Within r²SCAN+rVV10, the (100) surface plane of Br4GdNa (space group P2/c) is found to have an ionization energy of 7.7 eV.
The (100) surface of Zn2GaO2N (space group Cmc21) was studied in r²SCAN, where its ionization energy equals 5.8 eV.
Within r²SCAN, InAlN2 (space group P3m1) is found to have a D_calc of 5.46 g/cm3, a decomposition energy (negative if stable) of 128 meV per atom and a cohesion energy of 4.63 eV atom⁻¹.
Within HSE06+D3, O32Pb7Ti12Zn (space group Cm) is found to have an average volume per atom of 13 Å³ per atom.
The (111) surface plane of C15 Al2La was studied in r²SCAN+rVV10, where its surface energy per unit area equals 1.3 J/m^2.
Within r²SCAN, the (320) surface plane of ordered Mg0.5Zn0.5S (space group Pna21) is found to have a surface energy per unit area of 0.6 J/m^2.
Cd2O6SbSc (space group P21/c) was studied in r²SCAN, where its B_0 equals 181 GPa.
Within r²SCAN, ferroelectric perovskite CdO3Ti (space group Pna21) is found to have an average volume per atom of 11 Å³ per atom. When it is measured, the volume is 11.03 Å³/atom (diffraction).
ThGeTe (space group I4/mmm) was studied in r²SCAN, where its D_calc equals 8.72 g/cm3, its decomposition energy (negative if stable) equals 10 meV per atom, its cohesion energy equals 5.16 eV atom⁻¹ and its total DOS at the Fermi energy equals 0.20 per eV per atom. Experimentally, ThGeTe (tetragonal) has a density of 8.97 g/cm³ (powder, X-ray density).
Within r²SCAN+rVV10, the (011) surface plane of brownmillerite In2O5Sr2 is found to have a surface energy per unit area of 1.3 J/m^2.
GeTe2 (space group P-3m1) was studied in vdW-DF3-opt2, where its average volume per atom equals 28 Å³ per atom.
The (001) surface plane of NbRu (space group P4/mmm) was studied in r²SCAN, where its workfunction equals 3.9 eV.